Simulation summary

According to rev-vdW-DF2+SOC, Mn2CoPb [F-43m] (on the lattice of Mn2CoGe) (remark: doubtful) has a theoretical electronic band gap of 0.00 eV.

Experimentally, unstrained Ta2Mg4O9 (P-3c1) has a volume of 10.82 Å³/atom (diffraction). According to r2SCAN, corundum-type Ta2Mg4O9 (+0.75% biaxial strain in the (0001) plane) has an atomic volume of 10.9 Å³ per atom.

At the PBEsol level, RhMn4Nb5 [#123] (remark: doubtful: two programs disagree under PBEsol) shows a real refractive index (589 nm) of 4.663 and an absorption index k at 589 nm of 4.718.

At the MACE-MPA-0+D3(BJ) (machine-learned potential) level, VZrHfS6 [#156] (+2.25% shear strain between [11-20] and [1-100]) shows an elastic strain energy of 0.787 meV per atom and a shear stress τ of 1.150 GPa.

At the DSH level, SnK2As2 [#72] (+1.6% uniaxial strain along [010]) shows a theoretical lowest direct bandgap of 2.103 eV.

At the evGW0@r²SCAN level, BClBrI [P21/m] (-0.5% biaxial strain in the (010) plane) shows a theoretical lowest direct bandgap of 6.883 eV.

According to SevenNet-l3i5 (machine-learned potential), FeMn3Sc2 [#194] has a ΔEf of -0.19 eV/atom.

According to PBEsol+DMFT, Cr3Ti2Sc [#123] (+1.2% biaxial strain in the (001) plane) has a maximum dynamically screened moment of a d shell in the paramagnetic state of 2.707 Bohr magnetons and a maximum equal-time d-shell moment of 3.156 Bohr magnetons.

According to AM05, Cu2Co5Cr [#139] (remark: doubtful: it includes the strain energy of another functional's geometry) has a ΔEf of 0.15 eV/atom.

According to HSE06, L12 Pd3Ti has a theoretical electronic band gap of 0.00 eV.

According to HSE06, MgZrNi4 [F-43m] has an atomic volume of 13.1 Å³ per atom.

According to GW (G₀W₀@HSE06), Sb2SnTeSe4 [P1] has a theoretical electronic band gap of 1.76 eV.

According to HSE06, GaKSiS4 [#5] has a theoretical electronic band gap of 4.15 eV.

According to r2SCAN, molybdenum trisulphide (MoS3) [#74] has a reflectance R at λ = 589 nm of 36.79 %, a real refractive index (589 nm) of 1.973, an absorption index k at 589 nm of 1.910, a real refractive index (193 nm) of 1.889 and an absorption index k at 193 nm of 1.475.

According to SevenNet-l3i5 (machine-learned potential), Sn2Te2Se [#36] has a B0 of 30 GPa.

At the WC level, Sn3TiS7Se [#160] (+2% uniaxial strain along [0001]) shows a directional harmonic mean hole mass ⟨1/mh*⟩⁻¹ of 1.165 m_0.